Calculated properties

With r²SCAN, we obtain for Al2 As1 P1 in P-4m2 (+2% biaxial strain in the (001) plane) (remark: doubtful) an effective mass of electrons of 0.29 m_0. Calculations on As2 Ca6 I3 P1 in C2/m with DFT-LDA (remark: doubtful) yield an effective mass of electrons of 0.42 m_0. Calculations on Ag3 Br4 K1 in Pm-3m with r²SCAN yield an effective mass of electrons of 0.23 m_0. Calculations on rock-salt barium sulfide with RPBE yield an effective mass of electrons of 0.46 m_0. Calculations on cubic BAs in F-43m (-1.2% biaxial strain in the (111) plane) with WC yield an effective mass of electrons of 0.30 m_0. Calculations on aluminum nitride (AlN) (+1% biaxial strain in the (10-10) plane) with GLLB-SC yield an effective mass of electrons of 0.32 m_0. With r²SCAN, we obtain for Hg1 Na2 S2 in I4/mmm an effective mass of electrons of 0.38 m_0. With GGA-PBEsol, we obtain for alpha-lithium oxide an effective mass of electrons of 0.51 m_0. With r²SCAN, we obtain for lithium iodide (LiI) in Fm-3m (remark: doubtful: the result may have an error that comes from the set-up or the analysis) an effective mass of electrons of 0.45 m_0. With GGA-PBEsol, we obtain for T2-MgAl2C2 (+2% uniaxial strain along [11-20]) an effective mass of electrons of 0.36 m_0. Calculations on Mg1 Se2 Zn1 in P3m1 (-1.5% biaxial strain in the (0001) plane, other dimensions held) with DFT-LDA yield an effective mass of electrons of 0.13 m_0. With mBJ, we obtain for HgZn2Se2Te in P3m1 an effective mass of electrons of 0.13 m_0. Measurements on unstrained GaAs (cubic, F-43m) find an electron mass of 0.067 m_e (300 K). With GGA-PBEsol, we obtain for gallium arsenide (GaAs) (+0.75% shear strain between [110] and [001]) an effective mass of electrons of 0.02 m_0. Experimentally, BP (zincblende, F-43m) at ambient pressure has an electron mass of 0.67 m_e (300 K). With r²SCAN, we obtain for wurtzite BP in P63mc (at 4 GPa) an effective mass of electrons of 0.33 m_0. With RPBE, we obtain for Al2 Ga1 Sb3 in I-4m2 an effective mass of electrons of 0.08 m_0. With GFN1-xTB (tight binding), we obtain for B2 N1 P1 in Cm an effective mass of electrons of 1.56 m_0. Calculations on Ge1 Si3 in P3m1 (+0.8% biaxial strain in the (0001) plane) with GFN1-xTB (tight binding) yield an effective mass of electrons of 0.31 m_0. Calculations on half-Heusler TaFeSb with DFT-LDA yield an effective mass of electrons of 0.33 m_0. With mBJ, we obtain for Hg1 Mg1 Se2 in P3m1 an effective mass of electrons of 0.14 m_0. Calculations on C1 N1 Na1 O1 in R3m (+1.5% biaxial strain in the (0001) plane) with mBJ yield an effective mass of electrons of 0.71 m_0. Calculations on indium(I) chloride (InCl) in Cmcm with GGA-PBEsol yield an effective mass of electrons of 0.22 m_0. Calculations on B1 Ga1 P2 in P-4m2 with r2SCAN+D3(BJ) yield an effective mass of electrons of 0.26 m_0. Experiment gives SnO2 (P42/mnm) an electron mass of 0.3 m_e (density-of-states). Calculations on tetragonal rutile tin dioxide with r2SCAN+rVV10 yield an effective mass of electrons of 0.21 m_0. Calculations on Al1 B1 P2 in P3m1 with GGA-PBE yield an effective mass of electrons of 0.28 m_0. Calculations on lithium fluoride (LiF) (+1.5% uniaxial strain along [001]) with GGA-PBE yield an effective mass of electrons of 0.81 m_0. As measured, unstrained ZnTe (F-43m) has an electron mass of 0.13 m_e. With DFT-LDA, we obtain for zinc telluride (ZnTe) (+1% biaxial strain in the (001) plane) an effective mass of electrons of 0.08 m_0. With r²SCAN, we obtain for boron nitride (BN) in P-6m2 (-3% biaxial strain in the (0001) plane) an effective mass of electrons of 0.72 m_0. With DFT-LDA, we obtain for delafossite CuGaO2 in R-3m (+3.6% uniaxial strain along [0001]) an effective mass of electrons of 0.42 m_0. With revPBE+D3(BJ), we obtain for Hg1 Mg1 S2 in P-4m2 an effective mass of electrons of 0.18 m_0. Calculations on tetragonal magnesium fluoride (at 6 GPa) with PBE+D3(BJ) yield an effective mass of electrons of 0.53 m_0. With PBEsol+D3, we obtain for cristobalite-type boron phosphate in I-4 an effective mass of electrons of 1.58 m_0. Experimentally, ZnO (P63mc) has an electron mass of 0.26 m_e (average over directions if wurtzite). With GLLB-SC, we obtain for wurtzite ZnO in P63mc an effective mass of electrons of 0.24 m_0.